According to DFT-r2SCAN, HfScN$_2$ [P4/mmm] (1/1 superlattice) has a phonon-limited basal-plane resistivity at 300 K of 10.42 μΩ cm, a c-axis resistivity due to electron-phonon scattering at 300 K of 9.960 μΩ cm, an electron-phonon coupling strength λ of 0.419 and a 300 K electron mean free path of 10.80 nm. According to DFT-PBEsol, Ag [Fm$\bar{3}$m] (biaxially strained by -0.75% in the (001) plane) (remark: doubtful: the k-mesh, or the interpolation on it, may be too coarse) has a phonon-limited basal-plane resistivity at 300 K of 1.621 μΩ cm, a c-axis resistivity due to electron-phonon scattering at 300 K of 1.625 μΩ cm, an electron-phonon coupling strength λ of 0.121 and a 300 K electron mean free path of 53.07 nm. In experiments on unstrained Ag (Fm-3m), the resistivity is 1.62 μΩ cm (bulk) and the electron–phonon coupling constant is 0.11 (tunnelling). In experiments on unstrained Ag (cubic, Fm-3m), the resistivity is 1.59 μΩ cm (293 K). According to DFT-PBEsol, AlAg [P3m1] (on the lattice of AlCu) has a phonon-limited basal-plane resistivity at 300 K of 5.955 μΩ cm, a c-axis resistivity due to electron-phonon scattering at 300 K of 5.748 μΩ cm, an electron-phonon coupling strength λ of 0.306 and a 300 K electron mean free path of 23.89 nm. According to DFT-PBEsol, hexagonal close-packed Os (under 4.5 GPa pressure) has a phonon-limited basal-plane resistivity at 300 K of 7.622 μΩ cm, a c-axis resistivity due to electron-phonon scattering at 300 K of 5.123 μΩ cm, an electron-phonon coupling strength λ of 0.401 and a 300 K electron mean free path of 9.084 nm. When Os (P63/mmc) at ambient pressure is measured, the electron–phonon coupling constant is 0.39 (by McMillan's formula, from Tc and Debye temperature, mu* = 0.13). When Os (hexagonal close packed, P63/mmc) at ambient pressure is measured, the resistivity is 9.5 μΩ cm (293 K). When Os (hexagonal, P63/mmc) at ambient pressure is measured, the resistivity is 9.5 μΩ cm (298 K). According to DFT-r2SCAN, Mo$_2$AsP [P$\bar{6}$m2] (keeping the Ta$_2$AsP lattice) has a phonon-limited basal-plane resistivity at 300 K of 22.27 μΩ cm, a c-axis resistivity due to electron-phonon scattering at 300 K of 15.04 μΩ cm, an electron-phonon coupling strength λ of 0.336 and a 300 K electron mean free path of 6.634 nm. At the DFT-r2SCAN level, TaAs [P-6m2] (remark: doubtful) shows a phonon-limited basal-plane resistivity at 300 K of 36.78 μΩ cm, a c-axis resistivity due to electron-phonon scattering at 300 K of 13.92 μΩ cm, an electron-phonon coupling strength λ of 0.069 and a 300 K electron mean free path of 27.73 nm. In the lab, TaAs (I41md) shows a resistivity of 35 μΩ cm (single crystal, 300 K). At the DFT-PBEsol level, TiB$_2$ [P6/mmm] (keeping the MgB$_2$ lattice) shows a phonon-limited basal-plane resistivity at 300 K of 9.084 μΩ cm, a c-axis resistivity due to electron-phonon scattering at 300 K of 10.83 μΩ cm, an electron-phonon coupling strength λ of 0.124 and a 300 K electron mean free path of 26.93 nm. When unstrained TiB2 (P6/mmm) is measured, the resistivity is 9 μΩ cm (298 K) and the resistivity is 6.5 μΩ cm (single crystal, along c, 293 K). At the DFT-PBEsol level, NbSiAs [P4/nmm] (biaxially strained by +1% in the (001) plane) (remark: doubtful) shows a phonon-limited basal-plane resistivity at 300 K of 41.14 μΩ cm, a c-axis resistivity due to electron-phonon scattering at 300 K of 44.10 μΩ cm, an electron-phonon coupling strength λ of 0.168 and a 300 K electron mean free path of 12.17 nm. As measured, unstrained NbSiAs (P4/nmm) has a resistivity of 410 μΩ cm (300 K). At the DFT-r2SCAN level, delta′-NbN (+2.4% biaxial strain in (0001), no Poisson relaxation) shows a phonon-limited basal-plane resistivity at 300 K of 23.06 μΩ cm, a c-axis resistivity due to electron-phonon scattering at 300 K of 18.02 μΩ cm, an electron-phonon coupling strength λ of 0.217 and a 300 K electron mean free path of 12.56 nm. Experimentally, unstrained NbN (phase not stated) has a resistivity of 78 μΩ cm and an electron–phonon coupling constant of 0.95 (femtosecond pump-probe reflectivity). Experimentally, unstrained NbN (δ, cubic, B1 (rock-salt), Fm-3m) has a resistivity of 60 μΩ cm. According to DFT-PBEsol, Ti2Ga [P63/mmc] (-4.5% biaxial strain in the (0001) plane) has a phonon-limited basal-plane resistivity at 300 K of 53.27 μΩ cm, a c-axis resistivity due to electron-phonon scattering at 300 K of 36.90 μΩ cm, an electron-phonon coupling strength λ of 0.456 and a 300 K electron mean free path of 2.816 nm. According to DFT-PBEsol, HfTaC$_2$ [P4/mmm] (1/1 superlattice) (remark: doubtful) has a phonon-limited basal-plane resistivity at 300 K of 16.56 μΩ cm. At the DFT-PBEsol level, beta-MoB$_2$ [R$\bar{3}$m] shows a phonon-limited basal-plane resistivity at 300 K of 12.72 μΩ cm, a c-axis resistivity due to electron-phonon scattering at 300 K of 6.161 μΩ cm, an electron-phonon coupling strength λ of 0.376 and a 300 K electron mean free path of 9.947 nm. Measurements on MoB2 (hexagonal, P6/mmm) find a resistivity of 45 μΩ cm. Measurements on MoB2 (phase not stated) find a resistivity of 45 μΩ cm (293 K). According to DFT-PBEsol, MoGe [P$\bar{6}$m2] has a phonon-limited basal-plane resistivity at 300 K of 21.03 μΩ cm, a c-axis resistivity due to electron-phonon scattering at 300 K of 8.642 μΩ cm, an electron-phonon coupling strength λ of 0.169 and a 300 K electron mean free path of 14.37 nm. At the DFT-PBEsol level, Nb$_2$AlC MAX phase [P6$_3$/mmc] ([0001] axis strained by +3.6%, remaining dimensions unchanged) shows a phonon-limited basal-plane resistivity at 300 K of 13.39 μΩ cm, a c-axis resistivity due to electron-phonon scattering at 300 K of 62.73 μΩ cm, an electron-phonon coupling strength λ of 0.347 and a 300 K electron mean free path of 7.797 nm. In experiments on unstrained Nb2AlC (211 MAX phase, P63/mmc), the resistivity is 39 μΩ cm (300 K). In experiments on unstrained Nb2AlC (P63/mmc), the resistivity is 29 μΩ cm (300 K). According to DFT-r2SCAN, AlB2-type ZrB$_2$ has a phonon-limited basal-plane resistivity at 300 K of 4.873 μΩ cm, a c-axis resistivity due to electron-phonon scattering at 300 K of 5.948 μΩ cm, an electron-phonon coupling strength λ of 0.127 and a 300 K electron mean free path of 47.13 nm. Experiment gives it a resistivity of 9.2 μΩ cm (AlB2 type, 293 K). At the DFT-PBEsol level, Ti$_2$CGe MAX phase shows a phonon-limited basal-plane resistivity at 300 K of 14.98 μΩ cm, a c-axis resistivity due to electron-phonon scattering at 300 K of 18.91 μΩ cm, an electron-phonon coupling strength λ of 0.324 and a 300 K electron mean free path of 8.741 nm. When it is measured, the resistivity is 30 μΩ cm (211 MAX phase, 300 K).